Simulation summary

Compound & Space group & System & Functional & Remark & Result & observed \\
\hline
TaSi4C5 & P3m1 & neutral C-on-Si antisite (site 3 of 4), 40-atom cell & DFT (r2SCAN) & - & mean outward NN displacement Δr around the defect -0.205 angstrom; largest host-atom relaxation distance 0.221 angstrom & - \\
CuTe (cupric telluride) & - & nanosheet & DFT-PBEsol & - & lattice parameter a 3.183 angstrom; cell parameter along the b axis 3.963 angstrom; distance between the outermost atomic planes 3.816 angstrom & - \\
Ge$_2$PdPt & Pmn2$_1$ & (010) facet, 17.4 Å thick film & DFT-PBE & - & average DOS within approximately ±0.2 eV of the Fermi level 0.384 states/eV per atom & - \\
Be$_3$MgO$_4$ & P3m1 & (11$\bar{2}$0) facet, 7.2 Å thick film & DFT (LDA) & doubtful: it includes the strain energy of another functional's geometry & surface formation energy 0.93 J/m² & - \\
FeGa$_2$Pt & P4/mmm & (110) facet, 6.3 Å thick film & PW91 & doubtful & electron work function 4.82 eV & - \\
WO$_2$ (tungsten(IV) oxide) & R3m & nanosheet, 1L nanosheet & PBE+D3(BJ) & - & calculated E$_g$^dir 1.909 eV & - \\
hexagonal lanthanum sesquioxide & - & (0001) facet, 12.1 Å thick film & DFT-PBE & - & E$_{vac}$ − E$_{VBM}$ 5.56 eV & - \\
AgCa & Cmcm & Cu$_\text{Ag}$, substituted fraction x = 1/12 & DFT-PBE & - & energy of substitution 0.46 eV & - \\
ordered HfSe$_{0.75}$S$_{1.25}$ & - & nanosheet & HSEsol & - & calculated bandgap energy 1.35 eV & - \\
AlAs$_2$BGa$_2$N$_2$ & Pm & - & WC & doubtful: it includes the strain energy of another functional's geometry & E$_{mix}$ (ref. GaAlNAs and GaBNAs, both P3m1) 46.66 meV atom⁻¹ & - \\
Ni3Sn2Bi2 & C2/m & - & DFT (LDA) & - & average DOS within approximately ±0.2 eV of the Fermi level 0.459 states/eV per atom & - \\
La$_2$O$_2$Se (lanthanum oxyselenide) & P$\bar{3}$m1 & - & SevenNet-0+D3(BJ) (machine-learned potential) & - & atomic volume 20.3 Å³/atom & volume 20.44 Å³/atom (diffraction) \\
Cu$_2$LiNaO$_4$ & P$\bar{1}$ & - & LDA+U & doubtful: it relaxed to a cell whose proportions differ from the given one's by over 8% & calculated bandgap energy 0.57 eV & - \\
Zr3WTiC5 & R3m & Hf substituting for Zr (site 3 of 3), 11.1% Hf & DFT (r2SCAN) & doubtful: the cells may differ in a second way, such as a distortion that only some of them made, so their differences needn't come from the stated change & average DOS within approximately ±0.4 eV of the Fermi level 0.202 states/eV per atom & - \\
wurtzite GaP & P63mc & - & DFT-PBE & - & ΔH$_f$ -0.41 eV atom⁻¹ & GaP (zincblende, F-43m): formation enthalpy -100.2 kJ/mol, or -0.5193 eV/atom (298 K) \\
ordered Hf$_{0.5}$Zr$_{0.5}$N & P$\bar{1}$ & Sc$_\text{Zr}$, substituted fraction x = 1/8 & DFT-PBE & - & energy of substitution -0.68 eV & - \\
AgAl$_2$Ti & P4/mmm & (110) facet, 4.1 Å thick film & PET-OMAD-S (machine-learned potential) & - & surface formation energy 1.47 J/m² & - \\
AuNa$_2$ & I4/mcm & neutral V$_\text{Na}$, 24-atom host supercell & DFT-PBEsol & - & mean outward NN displacement Δr around the defect -0.042 angstrom; largest host-atom relaxation distance 0.445 angstrom & - \\
CGeSiSn & Pm & neutral Si$_\text{i}$, 24-atom host supercell & DFT (r2SCAN) & - & largest host-atom relaxation distance 0.498 angstrom & - \\
BaCu2As2 & I4/mmm & Ni substituting for Cu, 1 in 10 & DFT (LDA) & - & average DOS within approximately ±0.4 eV of the Fermi level 0.444 states/eV per atom & - \\
CoRh & P6$_3$/mmc & (10$\bar{1}$0) facet, 6.8 Å thick film & vdW-DF2 & - & magnetic moment per atom 1.19 μB/atom & - \\
AgNaSc$_2$Se$_2$Te$_2$ & P4/mmm & Zn$_\text{Ag}$, substituted fraction x = 1/4 & DFT-PBE & - & energy of substitution -0.47 eV & - \\
CuCrS$_2$ (copper chromium disulfide) & R3m & (11$\bar{2}$0) facet, 6.9 Å thick film & PBEsol+U & - & magnetic moment per atom 0.75 μB/atom & - \\
monoclinic InSe & C2/m & sheet, 1 layer & r2SCAN+rVV10 & - & E$_{vac}$ − E$_{VBM}$ 5.67 eV & - \\
Nb2WMoSe8 & Pmm2 & neutral Nb vacancy (site 1 of 2), 24-atom cell & r2SCAN+D3(BJ) & - & average DOS within approximately ±0.4 eV of the Fermi level 0.397 states/eV per atom & - \\
Mg$_6$S$_5$Se & P31m & - & PET-MAD-S 1.6 (machine-learned potential) & - & atomic volume 23.3 Å³/atom & - \\
ordered W$_{0.5}$Mo$_{0.5}$ & Cmmm & (010) facet, 13.4 Å thick film & DFT-PBEsol & - & average DOS within approximately ±0.2 eV of the Fermi level 0.690 states/eV per atom & - \\
RuNi2Si6 & I4/mmm & - & DFT-PBE & - & ΔH$_f$ -0.36 eV atom⁻¹ & - \\
Al$_3$NiRu & I4mm & (110) facet, 8.7 Å thick film & DFT (r2SCAN) & - & electron work function 4.65 eV & - \\
SiC (carborundum) & Cmc2$_1$ & ε$_{biaxial}$ = +2%, strain plane (11$\bar{2}$0) & DFT-PBEsol & - & lattice parameter a 3.061 angstrom; cell parameter along the b axis 5.441 angstrom; lattice constant c 10.28 angstrom & - \\
BiSbSnTe$_4$ & - & neutral Bi$_\text{Sb}$ in a sheet, 28-atom host supercell & DFT (r2SCAN) & doubtful & E$_{vac}$ − E$_{VBM}$ 5.19 eV & - \\
NbMoS2Se2 & P3m1 & neutral S-on-Mo antisite, 24-atom cell & PBE+D3(BJ) & doubtful & average DOS within approximately ±0.4 eV of the Fermi level 0.572 states/eV per atom & - \\